Debye temperature: calculated and measured

BaGe3 (I4/mmm)
- lab: 266 K (polycrystal, calorimetric, normal-state heat capacity)
- calculated, DFT-r2SCAN: 266.2 K
- calculated, MACE-MPA-0 (machine-learned potential): 218.8 K
- calculated, DFT-PBEsol: 285.1 K

antifluorite Mg2Ge
- lab: 363 K
- lab: 492 K (from elastic constants measured by sound velocities at 80-300 K)
- lab: 488 K
- calculated, DFT-HSE06: 461 K
- calculated, DFT-PBE: 435.3 K
- calculated, DFT-PBEsol: 439.3 K

Mg2Pb (Fm-3m)
- lab: 275 K (from elastic constants, from measured elastic constants)
- lab: 274 K
- lab: 244 K (300 K)
- calculated, DFT-r2SCAN: 261.9 K
- calculated, DFT-PBE: 211.6 K
- calculated, PBE0: 271 K

Cu (Fm-3m)
- lab: 343 K (calorimetric, low temperature)
- lab: 315 K (fcc, 298 K)
- lab: 320 K (approximate, rounded value)
- calculated, PBE+rVV10L: 357.6 K
- calculated, BLYP: 299 K
- calculated, DFT-PBEsol: 374.2 K

SrCuSb (P63/mmc)
- lab: 279 K (polycrystal, from elastic constants, from room-temperature ultrasonic sound velocities)
- calculated, DFT-r2SCAN: 283 K
- calculated, DFT-PBEsol: 277.7 K
- calculated, PET-OMat-S (machine-learned potential): 259.7 K

Pa (I4/mmm)
- lab: 185 K (single crystal, calorimetric, small-sample calorimetry)
- lab: 180 K (calorimetric)
- calculated, DFT-r2SCAN: 197 K

SrNi2As2 (I4/mmm)
- lab: 244 K (ThCr2Si2-type tetragonal, single crystal, calorimetric, specific heat)
- calculated, DFT-r2SCAN: 283 K

cubic CoSe2 (Pa-3)
- lab: 345 K (calorimetric, low-temperature specific heat)
- calculated, DFT (LDA): 439 K
- calculated, DFT-PBEsol: 429.8 K
- calculated, DFT-PBE: 386 K